compound, space group, method, bulk modulus [GPa], measured
potassium orthostannate, P1̄, DFT (r2SCAN), 38, -
lithium iridium fluoride (Li₅Ir₄F), P6₃/mmc, r²SCAN+rVV10, 152, -
Tm₃As₂S₃, I4/mmm, DFT (r2SCAN), 87, -
SrCa₄SnSi₂O₈I₄, P1, DFT (r2SCAN), 36, -
CaAs₂O₆, P3̄1m, r²SCAN+rVV10, 138, -
Sc3C4, P4/mcc, DFT (r2SCAN), 146, Sc3C4 (P4/mnc): bulk modulus 144 GPa
Mg₂Zn₂Te₃I₂, I4̄m2, r²SCAN+rVV10, 24, -
sodium metaaluminate, Pbca, DFT (r2SCAN), 80, -
tristrontium magnesium disilicate, C2/c, DFT (r2SCAN), 110, -
MgSc7S8, Fm-3m, DFT (r2SCAN), 103, -
strontium rhodium oxide (SrRh₂O₄), P2/c, DFT (r2SCAN), 131, -
TlInS2-III, P63/mmc, DFT (r2SCAN), 53, -
magnesium molybdenum oxide (Mg₃MoO₆), R3̄, DFT (r2SCAN), 146, -
magnesium tin antimonide (MgSn₂Sb₃), P3̄m1, DFT (r2SCAN), 54, -
scandium monotelluride, Fm3̄m, r²SCAN+rVV10, 70, -
12H AlON polytypoid (Al₆O₃N₄), P6₃/mmc, DFT (r2SCAN), 214, -